Computed values

Within DFT (PBEsol), cubic Fe4YLa3O12 (Im-3m, No. 229) is found to have an E_form of -2.45 eV/atom.
monoclinic Sn4SiGeP8 (Pm, No. 6) was studied in DFT (PBE), where its volume equals 26.3 Å3/atom.
When Sb (Pm-3m) is measured, the volume is 31.55 Å³/atom (diffraction). simple cubic Sb was studied in DFT (r2SCAN), where its volume equals 29.4 Å3/atom.
rhombohedral WSnLi2Se6 (R3, No. 146) was studied in DFT (PBEsol), where its mass density equals 5.447 g/cm^3, its average nearest-neighbor distance equals 2.516 angstrom, its unit-cell edge length a equals 6.544 angstrom, its c-axis lattice parameter equals 19.49 angstrom and its Se-site bond distance averaged over the first neighbor shell equals 2.589 angstrom.
Measurements on Mg0.25Zn0.75O (alloy, wurtzite, P63mc) find a band gap of 3.8 eV (film, 300 K, optical absorption). Within HSE06@PBE, trigonal ordered Mg0.25Zn0.75O (P3m1, No. 156) (biaxial ε_∥ = -3.6%, (0001) plane) is found to have a calculated E_g^dir of 2.963 eV.
Within DFT (LDA), orthorhombic Ga4As3Bi (Pmm2, No. 25) (at a pressure of 8 GPa) is found to have a density of states within about 0.2 eV of the Fermi energy of 0.013 states/eV per atom.
Within DFT (PBE), orthorhombic WTaCN (Pmm2, No. 25) is found to have a volume of 10.8 Å3/atom.
Experiment gives unstrained Si3N4 (amorphous) a band gap of 5.0 eV (298 K). willemite-II Si3N4 (biaxial ε_∥ = -1%, (001) plane) was studied in PBE0@PBE, where its calculated band gap E_g equals 6.21 eV.
Within DFT (PBE), rhombohedral HfCdMgGeO6 (R3, No. 146) (remark: doubtful: it includes the strain energy of another functional's geometry) is found to have an E_form of -2.23 eV/atom.
In the lab, PbBaO3 (Imma) shows a volume of 15.44 Å³/atom (diffraction). Within DFT (r2SCAN), orthorhombic perovskite PbBaO3 is found to have a volume of 15.8 Å3/atom.
Within LAK, TiTa2Nb3N6 (P3m1) (+1.6% biaxial strain in the (0001) plane, other dimensions held) is found to have a calculated band gap E_g of 0.00 eV.
Within DFT (PBEsol), trigonal Mg2CaN2 (P-3m1, No. 164) is found to have a bulk elastic modulus of 108 GPa.
cubic Hf2SrBaO6 (Fm-3m, No. 225) (biaxial ε_∥ = +0.8%, (110) plane) was studied in DFT (PBEsol), where its strain energy per atom equals 1.743 meV per atom and its mean biaxial stress (tension positive) equals 2.671 GPa.
rhombohedral Al2CS (R3m, No. 160) was studied in MACE-MPA-0 (machine-learned potential), where its volume equals 15.6 Å3/atom.
Within DFT (r2SCAN), ScOs2 (P63/mmc) is found to have a volume of 16.5 Å3/atom.
Measurements on Sn2Na (phase not stated) find a formation enthalpy of -20 kcal/mol, or -0.289 eV/atom (298 K). cubic Sn2Na (Fd-3m, No. 227) was studied in SevenNet-0 (machine-learned potential), where its E_form equals -0.04 eV/atom.